Computed values

Formula	Space group	Case	experiment	Functional	Remark	Result
potassium indium fluoride (K2InF5)	P4/mmm	-	-	r2SCANh	-	calculated smallest direct gap 6.604 eV
yttrium gallium aluminum nitride (YGaAlN3)	P63mc	-	-	r2SCANh	-	calculated smallest direct gap 3.317 eV
barium silver gold fluoride (BaAgAuF6)	C2	-	-	hybrid DFT (HSE06)	-	calculated smallest direct gap 2.731 eV
sodium lead selenide (Na2Pb2Se3)	C2/m	-	-	hybrid DFT (HSE06)	-	calculated smallest direct gap 2.035 eV
scandium gallium aluminum nitride (ScGa2AlN4)	P-42m	(100) biaxial strain, ε = -2.4%	-	PBE0	-	calculated smallest direct gap 4.894 eV
4H-SiC	P63mc	-	SiC (3C, F-43m): smallest direct gap = 6.0 eV (298 K)	RS-DDH	-	calculated smallest direct gap 4.471 eV
calcium thorium sulfide (Ca2ThS4)	Cmmm	under uniaxial strain of -4.5% in the [001] direction	-	DFT (PBEsol)	-	calculated smallest direct gap 2.348 eV
NaGaO2 (sodium gallate)	R-3m	-	-	r2SCAN+rVV10	-	calculated smallest direct gap 4.249 eV
SnPb2SiO8	Cmmm	-	-	SG4	doubtful: the gap is so narrow that the bands may be crossed or inverted	calculated smallest direct gap 0.400 eV
Ga2SeS	Pmn21	-	-	hybrid DFT (HSE06)	-	calculated smallest direct gap 2.573 eV
Cs2K2Cd4AsP3	Cm	P = 1 GPa	-	TASK	-	calculated smallest direct gap 1.331 eV
HfTiGe2O8	Pmmm	-	-	DFT (PBEsol)	-	calculated smallest direct gap 1.261 eV
indium aluminum gallium phosphide (InAlGa2P4)	Amm2	at the lattice parameters of InAlGa2As4	-	DFT (PBEsol)	-	calculated smallest direct gap 0.735 eV
KCuGaBO4	I-4	-	-	MS1	-	calculated smallest direct gap 1.027 eV
Ga2Se2S	Cm	(100) biaxial strain, ε = -1.5%	-	DFT-LDA	-	calculated smallest direct gap 0.989 eV
F	Fmmm	at 3 GPa	-	RS-DDH	-	calculated smallest direct gap 9.763 eV
CaTlSbI4Br2	C2	-	-	CAM-B3LYP	-	calculated smallest direct gap 5.475 eV
In3AlP3As	Cm	-	-	HISS	-	calculated smallest direct gap 2.039 eV
ordered In0.5Al0.5P	P-4m2	(100) biaxial strain, ε = -3%	In0.5Al0.5P (zincblende random alloy, F-43m): smallest direct gap = 2.6 eV (film, low-temperature optical absorption)	hybrid DFT (HSE06)	-	calculated smallest direct gap 1.665 eV
TiSi2O6	P-31m	-	-	hybrid DFT (HSE06)	-	calculated smallest direct gap 4.173 eV
YPtSb	F-43m	-2.25% uniaxial strain along [111], other dimensions held	unstrained YPtSb (F-43m): band gap = 0.16 eV (high-temperature resistivity)	r2SCAN0	-	calculated smallest direct gap 1.624 eV
BeCdHgZnS4	Pm	-	-	hybrid DFT (HSE06)	-	calculated smallest direct gap 2.291 eV; hole mass (harmonic mean over directions) 0.429 m_e; shear modulus (Hill average) 28.62 GPa; Young's modulus (Hill average) 75.56 GPa; Poisson's ratio (Hill average) 0.320; longitudinal speed of sound in a polycrystal 4.604 km/s
BaCN2	R-3m	-0.5% biaxial strain in the (0001) plane	-	WC	-	calculated smallest direct gap 3.768 eV
cesium cadmium sulfide (Cs2CdS2)	Ibam	under biaxial strain of +1.6% in the (010) plane, other dimensions fixed	-	hybrid DFT (HSE06)	-	calculated smallest direct gap 3.190 eV
cesium sodium mercury antimonide (Cs2Na2HgSb2)	R-3m	at the lattice parameters of Cs2Na2HgAs2	-	DFT (r2SCAN)	-	calculated smallest direct gap 1.279 eV
MgZn2S2Se	I-4m2	-	-	hybrid DFT (HSE06)	-	calculated smallest direct gap 3.167 eV
rubidium sodium fluoride (RbNa2F3)	Immm	-	-	HISS	-	calculated smallest direct gap 8.873 eV
Rb2PdO2	Cmc21	-	-	hybrid DFT (HSE06)	-	calculated smallest direct gap 3.074 eV; hole mass (harmonic mean over directions) 2.098 m_e
AlBN2	Pm	under uniaxial strain of +1% in the [100] direction	-	GLLB-SC	-	calculated smallest direct gap 4.697 eV
gallium aluminum nitride (GaAl2N3)	I-4m2	(001) biaxial strain, ε = -3%	GaAl2N3 (alloy, P63mc): band gap = 4.87 eV (film, optical transmittance and reflectance)	DFT-LDA	-	calculated smallest direct gap 3.500 eV
aluminum selenide (Al2Se5)	C2/m	under uniaxial strain of -2% in the [010] direction	-	DD-r2SCANH	-	calculated smallest direct gap 2.636 eV
LiTaIrAl	F-43m	-	-	PBEsol+SOC	-	calculated smallest direct gap 1.124 eV